LaPtSi2 (Cmcm) | PBEsol | density of states within about 0.2 eV of the Fermi level 0.502 states/eV per atom | shear modulus (Hill average) 56.74 GPa | Young's modulus (Hill average) 146.8 GPa | Poisson's ratio (Hill average) 0.294 | longitudinal speed of sound in a polycrystal 4.788 km/s | transverse speed of sound in a polycrystal 2.586 km/s
MgHfTiO5 (Cmc21), +2.4% biaxial strain in the (001) plane | DD-RSH-CAM | theoretical band gap 6.35 eV
Hf2Fe2RhPdAl2 (P-4m2) | PET-OMat-S (machine-learned potential) (remark: without LO-TO splitting) | highest zone-center phonon 314 cm⁻¹
C3H5NS2 (P-1), at 4.5 GPa | MACE-MPA-0+D3(BJ) (machine-learned potential) | volume 9.5 Å³ per atom; vs measured: C3H5NS2 (P-1) at ambient pressure: volume = 11.34 Å³/atom (120 K, diffraction)
perovskite potassium nickel trifluoride (Pm-3m), +1.5% biaxial strain in the (001) plane, other dimensions held | PBEsol | magnetic moment 0.00 μB per atom
NbV5 (P-3m1), +1% uniaxial strain along [0001] | MACE-MPA-0 (machine-learned potential) | energy relative to the unstrained cell 0.300 meV/atom | uniaxial stress, positive in tension 0.708 GPa
Sc5Ag4Si (P4/mmm) | LDA (remark: doubtful: the average over energy may be far from the value at the Fermi level itself, and can even change the other way) | density of states within about 0.2 eV of the Fermi level 0.919 states/eV per atom
HfZr2PtAu2Al3 (Amm2) | optB88-vdW | formation energy -0.82 eV per atom